{"compound": "Fe7Pt2Pd5", "space_group": "P4/mmm", "system": "fixed Fe7Pt2Ni5 cell", "method": "r²SCAN", "net magnetization [μB/atom]": 1.6}
{"compound": "TaW2", "space_group": "Fd-3m", "method": "MACE-MPA-0 (machine-learned potential)", "formation energy per atom [eV per atom]": 0.0}
{"compound": "Hf2Rh3", "space_group": "Immm", "system": "fixed V2Rh3 cell", "method": "r²SCAN", "N(E) within ~0.2 eV of EF [states/eV per atom]": 0.529}
{"compound": "C2H5Cl", "space_group": "P21/c", "system": "at 3 GPa", "method": "r2SCAN+D3(BJ)", "lattice constant a [Å]": 4.952, "cell parameter along the b axis [Å]": 9.113, "c [Å]": 7.123, "D_calc [g/cm³]": 1.589, "mean distance to the closest neighbouring atom [Å]": 1.176, "shortest H–neighbor distance in the first coordination shell [Å]": 1.083, "experiment": "C2H5Cl (P21/c): a = 5.282, b = 9.815 Å (single crystal, 100 K, single-crystal X-ray diffraction, on the paper's own axes)"}
{"compound": "Ca2PdIrIn", "space_group": "Pmmm", "method": "r²SCAN", "remark": "doubtful: the average over energy may be far from the value at the Fermi level itself, and can even change the other way", "N(E) within ~0.4 eV of EF [states/eV per atom]": 0.423}
{"compound": "Al3N2As", "space_group": "Cmc21", "system": "+2.25% (001) biaxial strain, out-of-plane dimension fixed", "method": "GLLB-SC", "hole eff. mass (directional harmonic avg.) [m_e]": 1.099}
{"compound": "ScZr5", "space_group": "Cm", "system": "external pressure of 2 GPa", "method": "HSE06", "cell volume per atom [Å3/atom]": 23}
{"compound": "Ta3W2Nb3", "space_group": "Imm2", "system": "fixed Ta3W2Mo3 cell", "method": "r²SCAN", "N(E) within ~0.2 eV of EF [states/eV per atom]": 0.955}
{"compound": "tetragonal SiS2", "space_group": "I-42d", "method": "rSCAN", "electron effective mass [m_e]": 0.51}
{"compound": "S", "space_group": "Pm-3m", "system": "at 1.5 GPa", "method": "HSE06", "N(E) within ~0.2 eV of EF [states/eV per atom]": 0.364}
{"compound": "LuAuO2", "space_group": "R-3m", "method": "HSE06", "computed minimum direct band gap [eV]": 3.619}
{"compound": "NpCuSe2", "space_group": "P21/c", "method": "PET-OMat-S (machine-learned potential)", "cell volume per atom [Å3/atom]": 22, "experiment": "volume 21.90 Å³/atom (100 K, diffraction)"}
{"compound": "In2Ga2PAs3", "space_group": "F-43m", "method": "HSE06", "computed energy gap [eV]": 0.7}
{"compound": "Hf2CS MAX phase", "system": "-3% (0001) biaxial strain, out-of-plane dimension fixed", "method": "r²SCAN", "mean distance to the closest neighbouring atom [Å]": 2.333, "shortest C–neighbor distance in the first coordination shell [Å]": 2.244, "longest C bond length in the first coordination shell [Å]": 2.244}
{"compound": "Fe2CoPt", "space_group": "I4/mmm", "method": "EAM (force field)", "lowest zone-center optical phonon frequency (negative if imaginary) [cm-1]": 130.3}
{"compound": "Ti6C5S", "space_group": "C2/m", "method": "PBEsol", "N(E) within ~0.4 eV of EF [states/eV per atom]": 0.301}